Hf3RhO [Cmcm] was studied in r2SCAN, at 300 K with vibrations, where its mean atomic volume at T = 300 K (r²SCAN, lattice vibrations included) equals 16.39 A^3/atom.

Within r2SCAN, at 300 K with vibrations, Pd3Cu13 [Amm2] is found to have a mean atomic volume at T = 300 K (r²SCAN, lattice vibrations included) of 12.34 A^3/atom.

Within r2SCAN, at 300 K with vibrations, CoNiCuGe<sub>2</sub> [Pmma] is found to have a mean atomic volume at T = 300 K (r²SCAN, lattice vibrations included) of 12.89 A^3/atom.

Within r2SCAN, at 300 K with vibrations, ScAlB3 [R-3m] is found to have a mean atomic volume at T = 300 K (r²SCAN, lattice vibrations included) of 10.37 A^3/atom.

MnP-type rhodium monosilicide was studied in r2SCAN, at 300 K with vibrations, where its mean atomic volume at T = 300 K (r²SCAN, lattice vibrations included) equals 13.79 A^3/atom. As measured, RhSi (P21/c) has a volume of 13.04 Å³/atom (diffraction).

Sr<sub>4</sub>Os<sub>6</sub>O<sub>19</sub> [I23] was studied in r2SCAN, at 300 K with vibrations, where its mean atomic volume at T = 300 K (r²SCAN, lattice vibrations included) equals 13.54 A^3/atom.

ThRh<sub>5</sub>P<sub>2</sub> [Immm] was studied in r2SCAN, at 300 K with vibrations, where its mean atomic volume at T = 300 K (r²SCAN, lattice vibrations included) equals 15.70 A^3/atom.

Within r2SCAN, at 300 K with vibrations, Fe<sub>3</sub>Co<sub>4</sub>Al [P4/mmm] is found to have a mean atomic volume at T = 300 K (r²SCAN, lattice vibrations included) of 11.55 A^3/atom.

GaCr<sub>4</sub>Te<sub>8</sub> [F-43m] was studied in r2SCAN, at 300 K with vibrations, where its mean atomic volume at T = 300 K (r²SCAN, lattice vibrations included) equals 28.14 A^3/atom.

Within r2SCAN, at 300 K with vibrations, Mg2V2O7 [P-1] is found to have a mean atomic volume at T = 300 K (r²SCAN, lattice vibrations included) of 12.26 A^3/atom. In experiments on it, the volume is 12.13 Å³/atom (diffraction).

Y3Ni4Ga4 [Immm] was studied in r2SCAN, at 300 K with vibrations, where its mean atomic volume at T = 300 K (r²SCAN, lattice vibrations included) equals 17.22 A^3/atom.

MgCr2O4 [Fd-3m] was studied in r2SCAN, at 300 K with vibrations, where its mean atomic volume at T = 300 K (r²SCAN, lattice vibrations included) equals 10.43 A^3/atom. In the lab, it shows a volume of 10.33 Å³/atom (diffraction).

Within r2SCAN, at 300 K with vibrations, La<sub>2</sub>Al<sub>2</sub>Sn<sub>3</sub> [C2/m] is found to have a mean atomic volume at T = 300 K (r²SCAN, lattice vibrations included) of 28.39 A^3/atom.

Within r2SCAN, at 300 K with vibrations, Y<sub>2</sub>ZrN<sub>3</sub> [I4/mmm] is found to have a mean atomic volume at T = 300 K (r²SCAN, lattice vibrations included) of 13.79 A^3/atom.

Ba<sub>3</sub>Nb<sub>16</sub>O<sub>23</sub> [Cmmm] was studied in r2SCAN, at 300 K with vibrations, where its mean atomic volume at T = 300 K (r²SCAN, lattice vibrations included) equals 13.11 A^3/atom.

GaTiOF<sub>5</sub> [P1] was studied in r2SCAN, at 300 K with vibrations, where its mean atomic volume at T = 300 K (r²SCAN, lattice vibrations included) equals 12.90 A^3/atom.

Within r2SCAN, at 300 K with vibrations, YAl [Pm-3m] is found to have a mean atomic volume at T = 300 K (r²SCAN, lattice vibrations included) of 23.66 A^3/atom.

BN [F-43m] was studied in r2SCAN, at 300 K with vibrations, where its mean atomic volume at T = 300 K (r²SCAN, lattice vibrations included) equals 5.95 A^3/atom. In the lab, it shows a volume of 5.91 Å³/atom (diffraction).

Magnéli phase V5O9 [P-1] was studied in r2SCAN, at 300 K with vibrations, where its mean atomic volume at T = 300 K (r²SCAN, lattice vibrations included) equals 10.07 A^3/atom. Measurements on V5O9 (P-1) find a volume of 10.09 Å³/atom (diffraction).

Within r2SCAN, at 300 K with vibrations, L12 YAl3 [Pm-3m] is found to have a mean atomic volume at T = 300 K (r²SCAN, lattice vibrations included) of 19.39 A^3/atom.

Within r2SCAN, at 300 K with vibrations, ZrNi3Ge2 [C2/m] is found to have a mean atomic volume at T = 300 K (r²SCAN, lattice vibrations included) of 13.99 A^3/atom.

Co2TiSi [Fm-3m] was studied in r2SCAN, at 300 K with vibrations, where its mean atomic volume at T = 300 K (r²SCAN, lattice vibrations included) equals 11.77 A^3/atom.

Within r2SCAN, at 300 K with vibrations, cubic aluminum monophosphide is found to have a mean atomic volume at T = 300 K (r²SCAN, lattice vibrations included) of 20.69 A^3/atom.

Within r2SCAN, at 300 K with vibrations, nickel disilicide (NiSi<sub>2</sub>) [Fm-3m] is found to have a mean atomic volume at T = 300 K (r²SCAN, lattice vibrations included) of 13.17 A^3/atom. Experimentally, it has a volume of 13.17 Å³/atom (diffraction).